With r2SCANh, we obtain for Tl$_{2}$MoO$_{4}$ (#146) a net moment of 0.00 μB per atom.

With r²SCAN, we obtain for Cu$_{2}$Cl$_{3}$ (#44) a net moment of 0.20 μB per atom.

Calculations on KMnO2 (I-42d) with PBE yield a net moment of 0.00 μB per atom.

With r2SCAN+rVV10 fit to orders, we obtain for Cs$_{2}$CrI$_{4}$ (#123) a magnon bandwidth by the fit to orders of 3 meV, a Curie-Weiss temperature by the fit to orders of -25 K and a magnon speed by the fit to orders of 2.1 km/s.

With r²SCAN, we obtain for TlCo$_{2}$SbO$_{6}$ (#63) a density of 6.09 g/cm³, an energy above competing phases of 36 meV/atom and a cohesive energy of 4.44 eV/atom.

Calculations on Ti$_{2}$Cu$_{2}$In (#127) (NSP calculation) with r²SCAN yield a density of 7.22 g/cm³, a cohesive energy of 4.08 eV/atom and a states at Fermi level of 0.88 per eV per atom.

Calculations on Tl$_{3}$SeF (#161) with vdW-DF-cx yield a volume of 27.5 Å³ per atom.

With PBE, we obtain for NiPtF$_{6}$ (#43) a volume of 15.8 Å³ per atom. When NiPtF6 (R-3) is measured, the volume is 12.00 Å³/atom (diffraction).